Simulation summary

Q: What does r2SCAN+rVV10 give for Mg3Te2I2 in Pmn21?
A: The low-frequency dielectric constant is 6.9.

Task: estimate the r²SCAN result for pyrochlore In2Pt2O7 (temperature: 300).
Answer: c-axis phonon thermal conductivity κph at T = 300 K (Boltzmann transport equation, r²SCAN meta-GGA) 15.23 W/(m K)

Q: What does r2SCAN+rVV10 give for the (-111) ordered Rb2Te1.5S1.5 surface in P1?
A: The γ_surf is 0.28 J m-2.

Task: estimate the r2SCAN+U result for BaMn2O3 in Immm.
Answer: modulus of rigidity 51 GPa and E-modulus 133 GPa

Task: estimate the r²SCAN result for Al2CuAgTe4 in I-42m (temperature: 300).
Answer: lattice thermal conductivity along the most conductive direction at 300 K (BTE, r2SCAN) 4.16 W/(m K), average LTC at 300 K excluding isotope scattering, from r2SCAN Boltzmann transport calculations 3.82 W/(m K), four-phonon scattering fraction for heat-carrying modes at 300 K from the Boltzmann transport equation with r2SCAN 20.0 %, phonon mean-free-path at a normalised accumulated thermal conductivity of 0.5 at 300 K (Peierls–Boltzmann equation, r²SCAN) 74.0 nm, lattice thermal conductivity κa at 300 K from r2SCAN BTE calculations 4.16 W/(m K) and lattice thermal conductivity along the b axis at 300 K (BTE, r2SCAN) 4.16 W/(m K)

Task: estimate the r2SCANh result for PtAg2O3 in Cm.
Answer: net spin moment 0.00 μB/atom

Task: estimate the G₀W₀@r2SCAN result for Mg2CaP2 in P-3m1.
Answer: calculated G0W0 band gap to which the spectrum is shifted 2.63 eV and calculated G0W0 band gap 2.63 eV

Q: What does r²SCAN give for ordered Sn0.125Ge0.875B3 in Cm (gap: HSE06, wavelength: 589, thickness: 500)?
A: The calculated Kane parameter Ep for the transition across the lowest direct bandgap is 0.07 eV.

Task: estimate the r²SCAN result for the (110) WAl6Sr4O16 surface in I-4 (remark: may be polar).
Answer: γ_surf 1.29 J m-2

Q: What does r²SCAN give for Pt7I8Br6 in Cmce?
A: The average volume per atom is 34.2 Å^3/atom.

Measurements on Be2CaN2 (I4/mcm) find a volume of 10.64 Å³/atom (diffraction).
Task: estimate the r²SCAN result for Be2CaN2 in I4/mcm.
Answer: average volume per atom 10.5 Å^3/atom

Task: estimate the r²SCAN result for Sc3S4 in I4/mmm.
Answer: electrical resistivity of a square nanowire 8 nm wide at 300 K (r2SCAN, with any SOC correction) 40.8 μΩ-cm, Drude relaxation time at 300 K (r2SCAN, with any spin-orbit correction) 14.3 fs, electrical resistivity due to phonon scattering at 77 K in the Ziman approximation, using r2SCAN with any correction for spin-orbit interaction 2.27 μΩ-cm, r2SCAN plasma frequency 3.62 eV, d ln ρe-ph/dT at T = 300 K (r2SCAN, SOC-corrected where applicable) 0.400 % per K and resistivity anisotropy ρ_max/ρ_min (r2SCAN, with any spin-orbit correction) 1.25